Neutral Pt_Te (site 3 of 4) in Pt₄SSe₃Te₄ in Pm (supercell size: 24 atoms, reference: pure elements) was studied in r2SCAN+rVV10, where its ΔE_f equals 1.36 eV.

Within DFT (PBEsol), neutral Pt_Co in PtCo₂ in I4/mmm (27 atoms/cell) is found to have a DOS near E_F (about ±0.4 eV) of 1.019 states/eV per atom, a spin polarization P close to the Fermi level of -47.10 %, a total spin moment per cell of 33 Bohr magnetons and a highest spin magnetic moment among all atomic sites of 1.831 Bohr magnetons.

Co₂HfSc in P4/mmm was studied in DFT (PBEsol), where its longitudinal acoustic velocity (polycrystalline average) equals 4.956 km s⁻¹, its aggregate shear-wave velocity V_S equals 2.698 km s⁻¹ and its elastic-constant Debye temperature T_D equals 363.2 K.

Se_O in PdRaO₂ in Cmcm (site fraction 1/16) was studied in DFT (PBEsol), where its substitution energy E_sub equals 1.76 eV.

The (1 0 0) surface of KHI₂ in I4/mcm (film thickness 3.9 Å) was studied in DFT (r2SCAN), where its γ_surf equals 0.13 J m-2.

Ag₄CuPt in C2/m was studied in EAM (force field), where its mean atomic volume equals 15.6 Å³ per atom.

B-Ta₂O₅ in C2/c was studied in DFT (r2SCAN), where its cell length a equals 12.82 angstrom, its b-axis length equals 4.867 angstrom, its c-axis length equals 5.534 angstrom and its lattice angle β of the conventional cell equals 103.8 °. Experimentally, Ta2O5 (C2/c) has a = 12.785, b = 4.854, c = 5.528 Å (X-ray powder diffraction, on the paper's own axes).

Within MACE-MPA-0 (machine-learned potential), Al₂Co₃Nb in P4/mmm is found to have a formation energy of -0.43 eV/atom.

Nb substituting for Y in YB6 in Pm-3m (1 in 8) was studied in DFT (PBEsol), where its substitution energy E_sub equals 3.93 eV.

The (10-10) surface of BaIrO3 in P63mc (9.9 Å film) was studied in HISS, where its IP equals 4.25 eV.

Rb2RhF6 in P-3m1 was studied in r2SCAN+D3(BJ) (remark: doubtful: it includes the strain energy of another functional's geometry), where its formation energy equals -2.48 eV/atom.

Within PET-OMAD-S (machine-learned potential), the (0 0 1) surface of anticotunnite Mg₂Si (film thickness 8.0 Å) is found to have a γ_surf of 0.84 J m-2.

Within TASK, a two-dimensional crystal of Al₂B₄N₅P in R3 (number of layers: 1) (remark: doubtful) is found to have a conduction band minimum below the vacuum level of 2.76 eV.

Within DFT-LDA, the (100) surface of Sc3Zn7Ga2 in C2/m (12.7 Å film) is found to have a computed energy gap of 0.00 eV.

Within DFT (r2SCAN), the (11-20) surface of Ti2GaC MAX phase in P63/mmc (6.1 Å film) is found to have an average nearest-neighbor distance of 2.182 angstrom, a slab thickness between the outermost nuclei of 4.444 angstrom and a shortest nearest-neighbor distance of 1.993 angstrom.

Within DFT (r2SCAN), Ga₅PAs₃Sb in Cm is found to have a formation energy of -0.40 eV/atom.